Calculated properties

AlZrF<sub>7</sub> [Cmme, #67], temperature: 300 by DFT (r2SCAN) => r2SCAN-BTE phonon thermal conductivity at room temperature, maximised over all directions 7.70 W/mK, κ<sub>lat</sub> along the lowest-conductivity axis (T = 300 K, r²SCAN) 4.28 W/mK, r2SCAN anisotropy ratio (max/min) of the lattice thermal conductivity κ<sub>L</sub> at room temperature 1.8, average lattice thermal conductivity κ<sub>L</sub> at room temperature without isotope scattering (Boltzmann transport equation, r2SCAN) 5.91 W/mK, mean phonon Γ/ω (r2SCAN, 300 K) 2.8 %, relative coherence contribution to the lattice thermal conductivity at room temperature (BTE, r2SCAN) 14 %
CsNaLi<sub>3</sub>Cl<sub>5</sub> [Pmc2<sub>1</sub>, #26] by DFT (r2SCAN) => maximum thickness-extensional electromechanical coupling k_t² 0.2 %, maximum longitudinal piezoelectric strain coefficient 3.9 pC/N, highest longitudinal piezoelectric stress constant 0.06 C m⁻², maximum e<sub>31</sub>,f 0.09 C m⁻², g<sub>33</sub>,max 83.5 mV m/N, highest thin-film figure of merit for energy harvesting (e31,f²/ε) 0.2 GPa
half-Heusler MgCuBi by DFT (r2SCAN) => intrinsic resistivity at 300 K 17.7 micro-ohm cm
triclinic zinc molybdate by DFT (r2SCAN) (remark: without LO-TO splitting) => maximum zone-center phonon frequency (no LO-TO splitting) 996 1/cm; vs measured: ZnMoO4 (P2/c): highest zone-centre phonon = 878 cm⁻¹ (powder, FT-Raman)
LiMg<sub>2</sub>Pt [Fm-3m, #225] by DFT (r2SCAN) => ρ<sub>calc</sub> 6.41 g cm⁻³, energy relative to competing phases -48 meV per atom, cohesive energy (E<sub>coh</sub>) 3.32 eV atom⁻¹, density of states at the Fermi energy 0.35 per eV per atom
CsBr2Cl [Pnma] by r2SCAN+rVV10 => average volume per atom 35.4 A^3/atom
KNaRhH<sub>5</sub> [Amm2, #38] by DFT (r2SCAN) => formation energy per atom -0.33 eV atom⁻¹
cubic nickel diphosphide, temperature: 300, doping: 20 by a constant relaxation time in r2SCAN with spin-orbit coupling => n-type Seebeck coefficient S (CRTA, n = 10²⁰ cm⁻³, T = 300 K) 36 uV/K, constant-relaxation-time thermoelectric power for 10²⁰ holes/cm³ at room temperature 100 uV/K
Y<sub>8</sub>B<sub>9</sub>F<sub>8</sub> [Amm2, #38] by r2SCAN+rVV10, for the best-conducting or the mean polarisation => lowest plasmon energy for the electric field along the most conductive direction or averaged over directions 2.02 eV
Ca<sub>2</sub>SbO<sub>3</sub>(OH)<sub>3</sub> [P6<sub>3</sub>cm, #185] by DFT (r2SCAN) => electronic dielectric constant 2.91, min. optical phonon freq. (Γ point) 35 1/cm, highest Γ-point phonon frequency including LO–TO splitting 2996 1/cm, average polar-mode frequency ⟨ω⟩ 325 1/cm
NaCu<sub>3</sub>O<sub>2</sub> [Ibam, #72] by DFT (r2SCAN) => total magnetic moment per atom 0.00 Bohr magnetons per atom
Ga<sub>2</sub>SbP [P-4m2, #115] by hybrid DFT (HSE06) => total magnetic moment per atom 0.00 Bohr magnetons per atom